We ran AM05 on Au3Cd (Pm-3m) and found that its V/N is 17.5 Å³/atom. In the lab, Au3Cd (P4/mmm) shows a volume of 17.46 Å³/atom (diffraction).